Calculated properties

Within r2SCAN+rVV10, Pb15AsSe16 (space group Im-3m) (no spin) is found to have a calculated band gap of 0.0 eV. ordered Mg0.5Hg0.25Cd0.25Se (space group I-42m) was studied in G0W0 with spin-orbit coupling, where its calculated band gap equals 2.3 eV. Within r²SCAN, Hf2Al3C4 (hafnium aluminum carbide) (space group P63/mmc) is found to have a ρ_calc of 7.66 g/cc, an energy relative to competing phases of 0 meV per atom, a cohesive energy (E_coh) of 6.64 eV per atom and an electronic DOS g(EF) of 0.09 per eV per atom. The (110) surface of ZnZr8N4 (space group I4/m) was studied in r²SCAN, where its surface formation energy equals 1.9 J/m². The (21-1) facet of Ti3VMo intermetallic (space group C2/m) was studied in r²SCAN, where its work function equals 3.4 eV. Within the study of doping limits (r2SCAN, against HSE06's band edges), wurtzite ZnO (space group P63mc) is found to have a p-type doping limit above the VBM of 0.03 eV. Ti3N2 (space group Immm) was studied in r²SCAN, where its bulk modulus K equals 215 GPa. Within HSE, a neutral O vacancy defect (Vac(O)) in scheelite-type ZrGeO4 is found to have a total magnetic moment change ΔM upon vacancy formation of 0.00 μ_B. The (310) facet of Sr12Al14O33 (strontium aluminum oxide) (space group I-4) was studied in r²SCAN (remark: perhaps lowered by a distortion), where its surface formation energy equals 1.1 J/m². Sc5Si3 (space group P63/mcm) was studied in r2SCAN+rVV10, where its ρ_calc equals 3.29 g/cc, its energy relative to competing phases equals -90 meV per atom, its cohesive energy (E_coh) equals 5.26 eV per atom and its electronic DOS g(EF) equals 0.59 per eV per atom. When it is measured, the density is 3.299 g/cm³ (X-ray). Within r²SCAN, Nd5Si3N (space group P63/mcm) (remark: 4f moments left out) is found to have a magnetic moment of 0.0 μ_B/atom. Within GW (G0W0 from r2SCAN), Li2GeO3 (space group Cmc21) (start: r²SCAN) is found to have a calculated band gap of 7.1 eV. When it is measured, the optical gap is 6.0 eV. Within the study of a defect (r2SCAN, against HSE06's band edges), a N-for-O substitution (N(O)) in Zn3BeO4 (zinc beryllium oxide) (space group I-42m) is found to have a ΔHf of the defect at EF = E_VBM + Eg/2 in its most favorable growth limit of 2.60 eV. Interstitial Li (Li(i)) in zincblende Ge0.5Si0.5 was studied in r²SCAN (remark: may include the filling of a band), where its single-atom lithium binding energy in the host equals -0.40 eV and its insertion voltage for a single Li atom equals -0.40 V. Sc2RuZn3 intermetallic (space group R-3m) was studied in r2SCAN+rVV10, where its ρ_calc equals 6.69 g/cc, its energy relative to competing phases equals 4 meV per atom, its cohesive energy (E_coh) equals 3.81 eV per atom and its electronic DOS g(EF) equals 0.55 per eV per atom. Within r²SCAN, the (13-1) surface of Hf2Ni6Pt (space group C2/m) (no spin) is found to have a surface formation energy of 2.3 J/m².